DFT results

When orthorhombic TiWSi4 (110) (F222, No. 22) (6.1 Å film) is calculated with rev-vdW-DF2, the theoretical band gap is 0.00 eV.
When the (010) surface of VMo2GeSi5 (Cm) (9.0 Å film) is calculated with DFT (PBEsol), the density of states within about 0.2 eV of the Fermi level is 0.633 states/eV per atom, the spin polarisation near the Fermi level is -2.06 % and the largest spin moment on one atom is 0.686 μB.
We ran DFT (PBE) on rhombohedral AuCrS2 (R-3m, No. 166) and found that its largest spin moment on one atom is 2.871 μB.
When a (100)-oriented film of GaAlO3 (about 12 Å thick (on the ordered crystal's own axes), with In for the outermost Al) is calculated with DFT (PBE), the mean distance to the nearest neighbour is 1.885 Å, the height between the outermost atoms is 10.59 Å and the distance from a replaced site to the nearest atom of the rest of the film is 2.096 Å.
We ran DFT-LDA on a neutral As-site vacancy in rhombohedral ordered GaAs0.25Sb0.75 (R3m, No. 160) (32-atom cell) (remark: doubtful) and found that its density of states within about 0.4 eV of the Fermi level is 0.158 states/eV per atom.
We ran DFT (PBEsol) on orthorhombic NiGe (001) (5.7 Å film) and found that its density of states within about 0.2 eV of the Fermi level is 0.556 states/eV per atom.
When hexagonal InGa2P3 (P6_3mc, No. 186) is calculated with AM05, the theoretical widest gap near the Fermi level is 0.919 eV and the theoretical gap between filled and empty levels is 0.919 eV.
When TiAuCu2 (P4/mmm) is calculated with DFT (PBEsol), the lowest optical phonon at the zone centre (negative if imaginary) is 126.7 cm⁻¹.
When monoclinic Al4InGaN6 (Cm, No. 8) is calculated with DFT (PBEsol), the mean distance from Al to its 4 nearest neighbours is 1.896 Å and the mean distance from In to its 4 nearest neighbours is 2.142 Å.
When a neutral I-site vacancy in orthorhombic SbTe2I (Pmma, No. 51) (32-atom cell) is calculated with r2SCAN+D3(BJ) (remark: doubtful), the density of states within about 0.4 eV of the Fermi level is 0.356 states/eV per atom.
When In replacing Cd in cubic Li2AuCd (Fm-3m, No. 225) (1 in 8) is calculated with AM05 (remark: doubtful: it includes the strain energy of another functional's geometry), the substitution energy is -0.06 eV.
We ran PET-OMat-S (machine-learned potential) on CuPt-ordered GaP0.5As0.5 (11-20) (4.0 Å film) and found that its surface energy is 0.49 J/m2.
We ran r2SCAN meta-GGA on orthorhombic TiCrO4 (100) (Pmn2_1, No. 31) (8.7 Å film) and found that its net moment is 0.33 μB/atom.
We ran DFT-LDA on a neutral P-site vacancy (site 5 of 5) in monoclinic In2Ga2AlP5 (Cm, No. 8) (30-atom cell) (remark: doubtful) and found that its net spin moment of the cell is 0.371 μB and its largest spin moment on one atom is 0.028 μB.
When neutral interstitial Cu in tetragonal Ba2ZrSnO6 (P4/mmm, No. 123) (30-atom cell, from the pure elements) is calculated with MACE-MPA-0 (machine-learned potential), the defect formation energy is 3.47 eV.
When bulk ZrO2 (monoclinic, P21/c) is measured, the smallest direct gap is 5.3 eV (electron energy loss spectroscopy). We ran DFT (PBE) on anatase-type ZrO2 (110) (7.1 Å film) and found that its theoretical smallest direct gap is 3.268 eV.
We ran DFT-LDA on a two-dimensional structure of α-SnO (3 layers) and found that its cleavage energy is 0.60 J/m2.
We ran DFT (PBE) on Mg replacing Bi in a sheet of BiSbSeTe2 (1 in 4) (remark: doubtful) and found that its substitution energy is -0.55 eV.
Measurements on MgSiO3 (Pbca) find a volume of 10.39 Å³/atom (diffraction). We ran rigid-ion Morse (force field) on rhombohedral MgSiO3 (R3c, No. 161) and found that its volume is 8.9 Å³/atom.
When NbCo2Al (P4/mmm) is calculated with MACE-MPA-0 (machine-learned potential), the energy of formation is -0.37 eV/atom.
We ran rev-vdW-DF2 on tetragonal MoGeSi (110) (I4mm, No. 107) (4.6 Å film) and found that its work function is 4.53 eV.
Experimentally, ZnTe (zincblende, F-43m) has an electron affinity of 3.53 eV (300 K). When hexagonal ZnTe (10-10) (P6_3mc, No. 186) (11.1 Å film) is calculated with PBE+D3(BJ), the electron affinity is 3.06 eV.
When Nb replacing Ti in trigonal Hf3TiS5Se3 (P3m1, No. 156) (1 in 4) is calculated with r2SCAN+rVV10 (remark: doubtful), the net spin moment of the cell is 0.500 μB and the largest spin moment on one atom is 0.222 μB.
We ran DFT (PBEsol) on rhombohedral PdGa2Al2Ge (R3m, No. 160) and found that its volume is 18.2 Å³/atom.
Measurements on bulk SiO2 (P42/mnm) find an optical gap of 8.75 eV (single crystal, 290 K, optical absorption threshold). We ran DFT (PBEsol) on the (010) surface of SiO2 (Pna21) (10.7 Å film) and found that its theoretical smallest direct gap is 3.616 eV.
We ran DFT (PBE) on cubic Mn6ZnGaN2 (Fm-3m, No. 225) and found that its theoretical band gap is 0.00 eV.
We ran SevenNet-l3i5 (machine-learned potential) on a neutral C-on-Si antisite defect in trigonal TiSiC2 (P3m1, No. 156) (36-atom cell, from the pure elements) and found that its defect formation energy is 3.76 eV.
When orthorhombic RbTlTe (010) (Pnma, No. 62) (7.7 Å film) is calculated with HSE06@PBE, the theoretical band gap is 1.60 eV.
When monoclinic NaLiY2Se4 (C2/m, No. 12) is calculated with DFT (PBEsol), the hole mass (harmonic mean over directions) is 0.423 m_e, the shear modulus (Hill average) is 27.50 GPa, the Young's modulus (Hill average) is 68.04 GPa, the Poisson's ratio (Hill average) is 0.237 and the longitudinal speed of sound in a polycrystal is 4.159 km/s.
Experimentally, AlP (zincblende, F-43m) has a band gap of 2.42 eV (300 K, indirect). We ran r2SCAN meta-GGA on wurtzite AlP (P6_3mc, No. 186) and found that its theoretical band gap is 2.30 eV.
When the (11-20) surface of MgZn4S5 (R3m) (7.8 Å film) is calculated with r2SCAN meta-GGA, the surface energy is 0.53 J/m2.
Measurements on C (P63/mmc) find a volume of 8.82 Å³/atom (diffraction). When graphite (C) (P6_3/mmc, No. 194) is calculated with rev-vdW-DF2, the volume is 8.7 Å³/atom.